Within a sum over the Fermi surface (r2SCAN on LDA's structure, without spin-orbit coupling), Zr₂PCl₂ (R-3m) is found to have a mean intraband plasma frequency of 4.54 eV, a ħω_p (minimum over directions) of 0.56 eV, a maximum plasma frequency over all directions of 5.55 eV, an rms group velocity of electrons at the Fermi energy of 8.01 10⁵ m/s, a resistivity scaling figure of merit ρ0 × λ of 19.7 10⁻¹⁶ Ω m² and a product of bulk resistivity and mean free path along the most favourable axis of 13.2 10⁻¹⁶ Ω m².
InGeSe3 (R-3) was studied in r2SCAN+rVV10, where its net spin moment equals 0.0 μ_B/atom.
Within r2SCAN+rVV10, β-gallium(II) telluride (remark: without LO-TO splitting) is found to have a highest Γ-point phonon frequency of 288 cm⁻¹. In experiments on GaTe (P63/mmc), the highest zone-centre phonon is 287.1 cm⁻¹ (film, micro-Raman).
SrCd₃Ge (I4mm) was studied in r²SCAN, where its V/N equals 25 A^3/atom.
NiAs-type TiTe (P63/mmc) (no spin) was studied in r2SCAN+rVV10, where its ΔEf equals -0.7 eV atom⁻¹.
Within r²SCAN, Ba3CuZnSb3 (Amm2) is found to have a computed band gap of 0.0 eV.
Within r²SCAN, spinel CuRh₂Se₄ is found to have a V/N of 20 A^3/atom.
Mg₅TlGa₂ (I4/mcm) was studied in PBEsol, Reuss's bound at 300 K, where its bulk modulus in the Reuss approximation at 300 K calculated with the PBEsol functional equals 39.6 GPa.
Within r2SCAN+rVV10, CsLaGeTe4 (P21) is found to have a ΔEf of -1.1 eV atom⁻¹.
Within r²SCAN, LiAuAs₂I₈ (P-1) is found to have a V/N of 38 A^3/atom.
CaGa2SiO6 (P21) was studied in r²SCAN, where its conduction-band density of states effective mass equals 0.45 m0, its effective electron mass mn* in the direction of lowest mass equals 0.44 m0, its m*e along the heaviest axis equals 0.48 m0, its CB to CB+1 separation ΔE at the CBM k-point equals 1.98 eV, its m*_DOS,h equals 11.31 m0 and its smallest principal effective mass of holes equals 1.97 m0.
Within r2SCAN+rVV10, La₂(N₂)(CN₂) (R-3m) is found to have a V/N of 17 A^3/atom.
K₂TeCl₄ (P4/mmm) was studied in r²SCAN, where its V/N equals 32 A^3/atom.
Ba₂Cu₂HfSe₅ (C2/m) was studied in r2SCAN, of the electrons alone, at long wavelengths, where its birefringence equals 0.409 and its refractive index n equals 2.931.
Within r2SCAN+rVV10, CsKPt (P6₃/mmc) is found to have a V/N of 32 A^3/atom.
NiAs-type cobalt monoantimonide was studied in r²SCAN, where its mass per unit volume equals 9.08 g/cm³ and its density of states at the Fermi energy equals 0.60 per eV per atom. Experiment gives it a density of 8.8 g/cm³.